First-principles data

hydroxylated α-Al2O3(0001), with 15.3 bridging OH per nm², Mg atom (in C5H5Mg; bonded to 5 C, and to 3 O of the surface) of the adsorbed product of the step O-H* + MgCp2 → O-Mg(C5H5)* + CpH, coverage 0.73 per nm² | r2SCAN+rVV10 (remark: the product may have lower forms) | shortest Mg-C bond distance: 2.43 angstrom | d_max(Mg–C): 2.45 angstrom | minimum Mg–O bond distance to the substrate: 1.88 angstrom | maximum Mg–O bond distance to the substrate: 2.03 angstrom | height above the topmost non-hydrogen atom of the adsorbate-free surface: 1.0 angstrom
rutile SnO2 [P42/mnm], Na on Sn's site | r2SCAN with HSE06 band edges (remark: the host's gap may be too narrow; the carriers probably lie mostly on the host's atoms) | acceptor ionization energy (0/1-): 1.01 eV | trap depth Ec − Et (0/1-): 1.84 eV
TiN [Fm-3m], free-standing 2.96 nm thick (100) film, 14 atomic layers, 300 K, current along [011], by projection on atomic spheres | r2SCAN | ballistic conductance projected onto layer 7 from the top (Ti + N), normalized to the total: 7.2 %
reaction I2* → 2 I* on Ni-terminated δ-Ni2Si(100) (axes b < a < c) | optB88-vdW//rev-vdW-DF2 (remark: the same calculation in rev-vdW-DF2 missed its lab check; the saddle is mainly another motion than the bond's breaking; a reactant or product has no intact minimum) | ETS − E(gas-phase reactant): -1.40 eV
(0001) face of graphite, one impact of a neutral 48 eV Ar atom, incident along the normal, on a line that passes 0.08 Å from C at the top and 1.36 Å from C at the top, slab at 0 K | r2SCAN molecular dynamics (remark: one trajectory, not a mean) | Ar projectile depth at deepest penetration (from the topmost host atom, positive downward): 0.12 angstrom | projectile–C distance of closest approach: 1.27 angstrom | maximum recoil energy Er,max of C slab atoms: 15.20 eV
gaseous BMe(AsH3), name: (arsine)(methyl)boron | B2GP-PLYP-D3(BJ)//ωB97X-D3(BJ) (remark: not checked against measurements; a ground state's spin is unsure) | IE_v: 7.67 eV | adiabatic ionization energy (AIE): 6.35 eV
AlN, nearest-neighbor O_{N}–H_{i} pair, charge 0, Cs symmetry | RPBE at r2SCAN's lattice | ⟨d(H–Al)⟩ over 2 Al neighbors of the defect H: 1.698 angstrom | ⟨d(O–Al)⟩ over 2 Al neighbors of the defect O: 1.879 angstrom
polar orthorhombic (Pca21) Hf0.5Zr0.5O2 with La on 6.25% of the cation sites and compensating vacancies on 1.56% of the O sites, (111) film at -1% biaxial strain, one quasi-random Hf15Zr15La2O63 cell, single domain, axis 1 the long one and 3 along the polarization as counted from fluorite | r2SCAN+rVV10 (remark: not checked against measurements) | stress-form piezoelectric constant (e33): -1.67 C m⁻² | stress-form piezoelectric constant (e31): -1.34 C m⁻² | stress-form piezoelectric constant (e32): -1.72 C m⁻² | stress-form piezoelectric constant (e15): -0.29 C m⁻² | stress-form piezoelectric constant (e24): 0.65 C m⁻²
pristine Re(0001) surface, etch step XeF2(g) → F (on 1 Re) + XeF (on 3 Re) (XeF2 breaking its Xe-F bond), 1.05 nm² cell | rev-vdW-DF2//r2SCAN+rVV10 (remark: not checked against measurements) | E(product) − E(separated reactants): -2.42 eV
H-covered Si(110) surface, apart from the reacting sites, reaction GeCl4(g) → GeCl3* + Cl* (dissociative adsorption) at two bonded surface atoms (bare Si and bare Si), 1.25 nm² cell | r2SCAN+rVV10 | formed Ge-Si bond length in the final state (FS): 2.46 angstrom | formed Cl-Si bond length in the final state (FS): 2.08 angstrom
gas-phase reaction Zr(OH)4 → Zr(OH)3 + OH | ωB97M(2)//PBE0-D3(BJ) (remark: not checked against measurements) | bond dissociation enthalpy, ΔH_298: 517.5 kJ mol⁻¹
amorphous InGaZnO4 of low density (5.53 g/cm³), In atom (bonded to 5 O at 2.11 to 2.15 Å), defect-free, quenched sample 6 | LAK on r2SCAN geometries (remark: such values missed their lab check, which had only other elements; a learned potential made the glass) | QCC C_Q for In-115: 185 MHz
amorphous indium gallium zinc oxide with an atomic ratio of In:Ga:Zn = 1:2:1, O atom (bonded to 2 In and 1 Ga; 2.79 Å from the defect) at interstitial H (charge -1; as H on metal; nearest metals Ga at 1.6 Å, Ga at 2.4 Å, Ga at 2.7 Å, Ga at 2.8 Å and Zn at 3.4 Å) | HSE06 on r2SCAN geometries (remark: such values missed their lab check; a learned potential made the glass; usually not the lowest form at this charge) | oxygen-17 quadrupolar coupling C_Q: 5.86 MHz
monoclinic HfO2 [P21/c], Nb on Hf's site next to a vacancy of O, on the O site with 4 Hf neighbours at a mean 2.20 Å, net spin 1 μB at charge -2 and 2 μB at charge -3, in a metastable form at charge -3 | DD-r2SCAN (remark: the host also self-traps holes; such values missed their lab check) | vertical emission energy for radiative capture of a hole by the defect in charge state -3: 5.40 eV
Ir(111) surface with a 1/4 ML (2×2) oxygen overlayer in fcc hollow sites, surface Ir atom (bonded to H and 9 Ir; 1.2 Å below the adsorbate-free surface's top heavy atom; one of 2 alike) beside reacted GeH4 (split into GeH2 (on Ir) and 2 × H (on Ir)), coverage 0.98 per nm² | r2SCAN ΔSCF on r2SCAN+rVV10 geometries (remark: its lab check passed, but had no case like this; other products may be lower) | EB(Ir 4f7/2) (EF = 0, calibrated to one experimental line): 60.41 eV | Ir 4f7/2 CLS relative to the substrate component: -0.40 eV | initial-state Ir 4f7/2 chemical shift referenced to the substrate signal: -0.59 eV | final-state (screening) contribution to the Ir 4f7/2 binding energy shift from the substrate line: 0.19 eV
gas-phase reaction SnCpMe3 → SnCpMe2 + Me | a collision-limit estimate on CCSD(T)//PBE0-D3(BJ) (remark: not checked against measurements) | common logarithm of an upper bound on the high-pressure-limit rate constant in s⁻¹ at 200 °C: -13.4 | common logarithm of an upper bound on the high-pressure-limit rate constant in s⁻¹ at 300 °C: -7.8 | common logarithm of an upper bound on the high-pressure-limit rate constant in s⁻¹ at 400 °C: -3.9
ring-closed CH2CH2CHCHCH adsorbed on the silicon-terminated (10-12) face of NbSi2 | RPBE//rev-vdW-DF2 (remark: the same calculation in rev-vdW-DF2 missed its lab check) | formation energy ΔEf with respect to gaseous CH4 and H2: 5.70 eV
AuCu3-type Ga3Sc | r2SCAN (remark: not checked against measurements) | EPC constant λ: 0.593 | transport electron-phonon coupling constant λtr: 0.598 | ω_log: 16.4 meV [observed: electron–phonon coupling constant = 0.45 (by McMillan's formula, inverted McMillan formula from Tc and the Debye temperature)]
a-SiCN:H with 39 at.% H (modeled as Si36N22C28H54), reaction Si-N + HF → Si-F + H-N of one molecule with one Si-N bond, at one 1.77 Å bond picked as typical, with the attacked Si bonded to 1 N and 3 C, and the leaving N to 3 Si at angles of 113° and 119° to the bond, before the molecule comes | r2SCAN+rVV10 (remark: the glass is a bond-switching model) | net Bader charge of the silicon atom under attack: 2.87 e | partial charge (Bader) on the leaving N: -2.33 e
the reaction Rh(CH2CHCH2)(CO)* → Rh(CH2CHCH2)* + CO* on Si-terminated MnP-type RhSi(011) (axes b < a < c) | optB88-vdW//rev-vdW-DF2 (remark: this method puts whole depositions too far uphill) | reaction energy relative to isolated adsorbed species, without coadsorbate interactions: 0.44 eV
an isolated pair of neutral Mg and Ag atoms, lowest electronic state found, spin-unrestricted | scalar-relativistic r2SCAN | ⟨S^2⟩ at 0.5 Å separation: 3.76 | ⟨S^2⟩ at 0.6 Å separation: 0.78 | ⟨S^2⟩ at 0.7 Å separation: 0.77 | ⟨S^2⟩ at 0.8 Å separation: 3.75 | ⟨S^2⟩ at 0.9 Å separation: 3.76 | ⟨S^2⟩ at 1 Å separation: 1.52
interstitial fluorine just below the silicon-terminated (111) surface of C54-phase TiSi2, axes a < b < c, the most weakly bound atom of an adsorbed layer of 4.4 F atoms/nm² (3 per cell), with the others left on the surface, most stable site 2.15 to 4.3 Å deep | r2SCAN+rVV10 on rescaled rev-vdW-DF2 geometries (remark: the same calculation in rev-vdW-DF2 missed its lab check on pure metals; the clean surface is partly reconstructed; reference state: metastable, as a structure with another adatom moved lies lower) | energy relative to the adsorbed state F*: 2.90 eV
gas-phase dissociation MoO2Cl(NMe2)⁺ → MoOCl(NMe2)⁺ + O | ωB97M-V//ωB97X-D3(BJ) (remark: not checked against measurements) | reaction energy for dissociation at 0 K: 4.69 eV
gas-phase reaction V(CF3)Cl3 → VCl3 + CF3 | CCSD(T)//PBE0-D3(BJ) (remark: the program warned about an electronic state) | bond dissociation enthalpy, ΔH_298: 178.9 kJ mol⁻¹